Formula & Symmetry & System & Method & Atomic volume [A^3/atom] & measured \\
\hline
Al$_{3}$Nb$_{2}$V & C2/m & - & DFT-r2SCAN & 16 & - \\
ordered PbS$_{0.5}$Se$_{0.5}$ & R$\bar{3}$m & - & DFT-r2SCAN & 28 & - \\
BiBrCa$_{2}$ & R$\bar{3}$m & - & DFT (LDA) & 31 & - \\
LuZrTaO6 & P42nm & - & DFT-r2SCAN & 13 & - \\
cubic cesium cadmium chloride & Pm$\bar{3}$m & - & PBEsol+D3(BJ) & 27 & volume 28.12 Å³/atom (diffraction) \\
LiZnP & F-43m & at 12 GPa & DFT-PBEsol & 13 & LiZnP (F-43m) at ambient pressure: volume 16.08 Å³/atom (diffraction) \\
aluminum monoselenide (AlSe) & R3m & - & vdW-DF-C09 & 25 & - \\
NbV2C2 & R-3m & - & DFT-r2SCAN & 11 & - \\
Ga$_{4}$NbZr & F$\bar{4}$3m & - & DFT (LDA) & 16 & - \\
Bi$_{3}$GaSeTe$_{5}$ & Pm & - & rVV10 & 34 & - \\
Al$_{5}$Ru$_{3}$ & Pmm2 & - & DFT-PBEsol & 14 & - \\
NaLi2Ta3O6 & Cm & - & DFT-r2SCAN & 10 & - \\